Computed values

| Formula | Symmetry | Case | Theory | Remark | Volume [Å3/atom] | expt. |
|---|---|---|---|---|---|---|
| Ti2RuZn | P4/mmm | - | vdW-DF3-opt1 | - | 14.6 | - |
| Ca5VO6 | C2/m | +1% uniaxial deformation along [010] | MACE-MPA-0 (machine-learned potential) | not the ground state | 13.6 | - |
| Y2AgSn | Fm-3m | - | r2SCAN | - | 25.1 | - |
| WRu3Ge4 | R3 | - | r2SCAN | - | 14.6 | - |
| Ca2Pd3Ga | R-3m | - | MACE-MPA-0 (machine-learned potential) | - | 19.3 | - |
| CsNaS | P4/nmm | - | vdW-DF3-opt2 | - | 29.4 | volume 30.43 Å³/atom (diffraction) |
| TaNbMo8 | Cmmm | under biaxial strain of +2% in the (001) plane | r²SCAN+SOC | - | 16.4 | - |
| RuCoNiAl3 | P4mm | under biaxial strain of +1% in the (001) plane | MS-B86bl | - | 12.4 | - |